ScMoO4F in C2/m, #12
functional: HSE06 hybrid DFT
lattice parameter a: 9.214 angstrom
b lattice parameter: 7.024 angstrom
unit-cell parameter c: 8.691 angstrom

Mg4Pt2GaSi in P-6m2, #187, (11-20) surface, 6.5 Å slab
functional: r2SCAN meta-GGA
DOS near EF (about ±0.2 eV): 0.469 states/eV per atom

Cs3TeO3F3 in R3, #146, N substitutional on O, substitution level 1/9
functional: r2SCAN meta-GGA
M_tot per cell: 1 μB
largest single-site spin moment (m_max): 0.717 μB

Nb6Al7 in R-3m, #166
functional: r2SCAN meta-GGA
cell volume per atom: 16 Å³ per atom

Y2RuNiGa4 in Amm2, #38
functional: r2SCAN meta-GGA
lattice parameter a: 6.868 angstrom
b lattice parameter: 4.105 angstrom
unit-cell parameter c: 10.08 angstrom

full-Heusler MnCo2Si
functional: PBEsol+DMFT
largest lasting magnetic moment of any d shell in the paramagnetic regime: 3.299 μB
largest instantaneous d-shell moment m_inst: 3.499 μB

In4Al3P5Sb2 in Cm, #8, Ga substitutional on Al (site 3 of 3), 16.7% Ga doping
functional: DD-RSH-CAM
calculated widest gap in the density of states around EF: 1.163 eV
calculated occupied-unoccupied gap: 1.163 eV

Mg5InY8Ga2 in P4/mmm, middle pair
functional: PET-OMAD-S (machine-learned potential)
pair binding energy (negative = bound): -0.007 eV

TiNiSi in P-62m, #189, (10-10) surface, 15.7 Å slab
functional: r2SCAN meta-GGA
work function φ: 3.6 eV

TaCoTe2 in P21/c, #14, P substitutional on Te (5-fold site), substitution level 1/16
functional: r²SCAN+D3(BJ)
energy of substitution: -0.3 eV

InGaS3 in P61, #169, Ru substitutional on Ga, substitution level 1/6
functional: HSE06 hybrid DFT
remark: doubtful
calculated widest gap in the density of states around EF: 0.874 eV
expt.: undoped InGaS3 (P61): band gap = 2.73 eV (imaging spectroscopic ellipsometry)

YZnPO in C2/m, #12
functional: HSE06 hybrid DFT
calculated E_gap: 2.1 eV